Simulation summary

Rb2RuCl4Br2 (space group I4/mmm), (100) surface, 14.2 Å film by r2SCAN => ⟨dNN⟩ 2.627 Å, slab thickness between the outermost nuclei 14.07 Å, shortest interatomic distance d_min 2.314 Å
PdMg3 (space group P63cm) by r2SCAN => a-axis length 8.009 Å, unit-cell edge length c 8.291 Å; vs experimental value: a = 7.987, c = 8.422 Å (293 K, diffraction)
Cr3Mn2RbS8 (space group Cm) by SevenNet-l3i5 (machine-learned potential) => average volume per atom 19 Å3/atom
Sc2SrTe4 (space group P21/m), neutral missing Sr atom, 28-atom cell by HSE06 => computed largest Eg near the Fermi energy 0.827 eV, computed HOMO-LUMO gap 0.827 eV
VHf3CN3 (space group Amm2) by PBEsol => density of electronic states g(E) within roughly 0.4 eV on either side of the Fermi level 0.381 states/eV per atom, spin polarisation in the vicinity of the Fermi level 5.39 %, max. atomic spin moment ms 0.432 μB
AuLaBaTe3 (space group Cmcm), neutral La on the Au site, 36-atom cell by HSE06 (remark: doubtful: the moment doesn't fit the electron count, so bands are partly filled on this k-mesh) => computed largest Eg near the Fermi energy 1.171 eV, computed HOMO-LUMO gap 0.000 eV, cell spin magnetic moment 1.5 μB, max. atomic spin moment ms 0.386 μB
BiNiLa (space group P63/mmc), Pb substitutional on Bi, 1 in 12 by r2SCAN (remark: doubtful: the average over energy may be far from the value at the Fermi level itself, and can even change the other way) => density of electronic states g(E) within roughly 0.4 eV on either side of the Fermi level 0.512 states/eV per atom
ordered K0.4Li0.6Br (010) (space group C2/m), 8.4 Å film by HISS => computed smallest valence-to-conduction band gap at the same k-point 5.852 eV
Ni2FeNb (space group I4/mmm) by PBEsol => heat of formation -0.2 eV atom⁻¹
Al2GaN3 (100) (space group I-4m2), 9.4 Å film by HSE06 => surface energy σ 2.3 J/m^2
Ni6Fe5Mn (space group C2/m) by MEAM (force field) => average volume per atom 12 Å3/atom
TaNaN2 (110) (space group I-42d), 11.3 Å film by HISS => computed smallest valence-to-conduction band gap at the same k-point 2.565 eV
La2Nb2O5S2 (space group I4/mmm), neutral B interstitial, 33-atom cell, from the pure elements by PBEsol => defect formation enthalpy ΔHf 2.1 eV
ZrTi2Nb3Ni9 (space group P1) by BEEF-vdW (remark: doubtful: it includes the strain energy of another functional's geometry) => excess enthalpy over a mechanical mixture of Cm Ti2Nb4Ni9 and Cm Zr4Ti2Ni9 4.464 meV/atom
Pt2Ge (space group P31m), Ir substituting for Ge (site 1 of 2), 1 in 9 by PBEsol => density of electronic states g(E) within roughly 0.4 eV on either side of the Fermi level 0.525 states/eV per atom
NbMo3S3Se5 (space group Cm) by rVV10 => density of electronic states g(E) within roughly 0.4 eV on either side of the Fermi level 0.367 states/eV per atom
Cu2CoTi (space group P4/mmm) by EAM (force field) => average volume per atom 13 Å3/atom
ZrRh3Zn2 (space group P-3m1) by PET-MAD-S 1.6 (machine-learned potential) => lowest optical phonon frequency at Γ (imaginary shown as negative) 71.85 cm-1
AlPd4 (space group P213), Ni substitutional on Pd (site 1 of 2), 6.25% Ni by v2-sregTM => density of electronic states g(E) within roughly 0.4 eV on either side of the Fermi level 0.728 states/eV per atom
Hf4NiGe4 (space group C2/m) by r2SCAN => a-axis length 9.870 Å, cell length b 3.750 Å, unit-cell edge length c 8.853 Å
RuFe3P4 (space group C2) by r2SCAN => average volume per atom 12 Å3/atom
In2RhS4 (space group Imma) by MS-PBEl => density of electronic states g(E) within roughly 0.4 eV on either side of the Fermi level 0.248 states/eV per atom
Mg2GeO4 (space group Fddd) by HISS => CBM effective mass 0.38 mₑ
thortveitite (Sc2Si2O7) (space group C2/m) by r2SCAN => a-axis length 6.524 Å, cell length b 8.520 Å, unit-cell edge length c 4.694 Å, density ρ 3.368 g/cm³, ⟨dNN⟩ 1.710 Å, conventional unit cell angle β 102.7 °; vs experimental value: a = 6.503, b = 8.498, c = 4.682 Å (structure refinement, on the paper's own axes), density = 3.39 g/cm³
Ti4Ta3NbC8 (space group P-1), S substituting for C (site 4 of 4), 1 in 16 by r2SCAN => substitution energy 0.8 eV
ScNaGe2O6 (001) (space group C2/c), 8.0 Å film by HSE06 => ⟨dNN⟩ 1.803 Å, slab thickness between the outermost nuclei 7.723 Å, shortest interatomic distance d_min 1.667 Å
Al2Pt3Mg3 (space group P63/mcm), In substitutional on Mg, 1 in 12 by PET-OMat-S (machine-learned potential) => substitution energy 0.4 eV
BaCaCdAsBi (space group Cmc21) by PBEsol (remark: doubtful: the gap is so narrow that the bands may be inverted) => CBM effective mass 0.29 mₑ
lead metasilicate (space group Pm-3m) by vdW-DF3-opt2 => average volume per atom 10 Å3/atom; vs experimental value: PbSiO3 (P2/c): volume = 14.79 Å³/atom (diffraction)
InCo2Y (space group Pmma) by vdW-DF2 => density of electronic states g(E) within roughly 0.4 eV on either side of the Fermi level 1.228 states/eV per atom, spin polarisation in the vicinity of the Fermi level -48.46 %, max. atomic spin moment ms 1.387 μB
ordered GeS0.5Te0.5 (110) (space group P21/m), 16.4 Å film by r2SCAN => ionisation energy 5.0 eV
Mo2W2Nb3 (10-11) (space group R-3m), 7.7 Å film by HSE06 => work function 4.1 eV